How well do first-principles methods describe Co(VO)2(PO4)2·4H2O (I4/m)?

Volume: calculated: r2SCAN+U 9.67 Å³/atom | measured: 9.71 Å³/atom (293 K, diffraction); 10.03 Å³/atom (296 K, diffraction)